Simulation summary

In the lab, GeSe (orthorhombic, Pnma) shows a band gap of 1.14 eV (single crystal). According to PBE, GeSe (P63/mmc) has a calculated band-gap energy of 0.0 eV.

At the PBE level, In5N4As (Imm2) shows a heat of formation of 0.1 eV atom⁻¹.